Calculated properties

Calculations on Sr3Al3Si2SbO14 (P321) with CHGNet 0.3.0+D3(BJ) (machine-learned potential) yield a bulk modulus of 101 GPa. Calculations on La2GeBr2 (P-3m1) (in the unit cell of La2SiBr2) with r²SCAN+D3(BJ) yield a bulk modulus of 27 GPa. With DFT (PBEsol), we obtain for ordered Hg0.75Zn0.25S (Amm2) (in the unit cell of Hg3ZnSe4) a bulk modulus of 31 GPa. Calculations on SiSeS (P-4m2) (in the unit cell of GeSeS) with rev-vdW-DF2 yield a bulk modulus of 26 GPa. Calculations on FePtPdCo (I-4m2) with EAM (force field) yield a bulk modulus of 211 GPa. With MACE-MPA-0 (machine-learned potential), we obtain for Ca3GdNP2 (Immm) a bulk modulus of 66 GPa. Calculations on MnSn (C2/m) with MACE-MPA-0 (machine-learned potential) yield a bulk modulus of 63 GPa. Calculations on Mg3WPd12 (P4/mmm) with EAM (force field) yield a bulk modulus of 129 GPa. With SevenNet-0 (machine-learned potential), we obtain for La3CuPbS7 (P6_3) a bulk modulus of 42 GPa. With PET-OMAD-S (machine-learned potential), we obtain for ZrRhAl (P-62m) a bulk modulus of 147 GPa. Calculations on Sc3SbSe2Te4 (Pm) with MACE-MPA-0+D3(BJ) (machine-learned potential) yield a bulk modulus of 27 GPa. With SevenNet-0 (machine-learned potential), we obtain for Mg4GaPb5 (P4/mmm) a bulk modulus of 39 GPa. Calculations on C10H5ClF2P2OS (P-1) with rVV10 yield a bulk modulus of 13 GPa. Calculations on Li2PbGeSe4 (I-42m) with DFT (PBEsol) yield a bulk modulus of 40 GPa. With PET-OMat-S (machine-learned potential), we obtain for IrPtNi2Al4 (I4mm) a bulk modulus of 177 GPa. Calculations on ordered Cs2Cd0.5Zn0.5Sn (C2/m) with DFT (PBEsol) yield a bulk modulus of 12 GPa. Calculations on Pd2Al (P6_3/mmc) with DFT (r2SCAN) yield a bulk modulus of 176 GPa. With SevenNet-l3i5 (machine-learned potential), we obtain for CuGeO3 (R3c) a bulk modulus of 192 GPa. In the lab, CuGeO3 (Pmma) shows a bulk modulus of 40 GPa (energy-dispersive synchrotron X-ray diffraction). Calculations on Co7Ni2 (P-31m) with DFT (PBEsol) yield a bulk modulus of 241 GPa. Calculations on CaAg (Pm-3m) with HSE12s+SOC yield a bulk modulus of 33 GPa. Calculations on Ca2AsH (P4/nmm) with DFT (r2SCAN) yield a bulk modulus of 52 GPa. Calculations on KSbSeTe (R3m) with PET-MAD-S 1.6 (machine-learned potential) yield a bulk modulus of 29 GPa. Calculations on C12H8N2Se4 (P-1) with r²SCAN+D3(BJ) yield a bulk modulus of 16 GPa. Calculations on ordered In0.5Ga0.5P0.25Sb0.75 (P-4m2) with DFT (PBEsol) yield a bulk modulus of 52 GPa. With SevenNet-l3i5 (machine-learned potential), we obtain for V3Mn3Sb2 (R32) a bulk modulus of 118 GPa. With MACE-MPA-0 (machine-learned potential), we obtain for SrV2MoO8 (C2/m) a bulk modulus of 71 GPa. With PET-OMat-S (machine-learned potential), we obtain for LiCu3ZrTe4 (P-43m) a bulk modulus of 37 GPa. With DFT (PBEsol), we obtain for Pd10AlGaAs2 (I4/mmm) a bulk modulus of 182 GPa. With EAM (force field), we obtain for TaFe3 (Fm-3m) a bulk modulus of 219 GPa. With hybrid DFT (HSE06), we obtain for Mg2PbH6 (P-31m) a bulk modulus of 42 GPa. With MACE-MPA-0 (machine-learned potential), we obtain for BaCeMn2O6 (P4/mmm) a bulk modulus of 152 GPa. With PET-OMat-S (machine-learned potential), we obtain for InAs (Pa-3) a bulk modulus of 46 GPa. In experiments on InAs (F-43m), the bulk modulus is 58.4 GPa.